First-principles data

compound; symmetry; experiment; functional; result
SnSe2; Ibam; "SnSe2 (CdI2 type (C6), P-3m1): band gap = 1.0 eV (indirect); SnSe2 (P-3m1): smallest direct gap = 1.62 eV (optical measurement)"; HSE; "calculated smallest direct gap 2.44 eV; calculated SOC-corrected band gap 2.01 eV; calculated lowest direct bandgap including spin-orbit interaction 2.31 eV"
6H-CaAlSi; P6_3/mmc; -; r²SCAN; "wavelength of the dip in R(λ) 720 nm; R at the reflectance dip 36 %"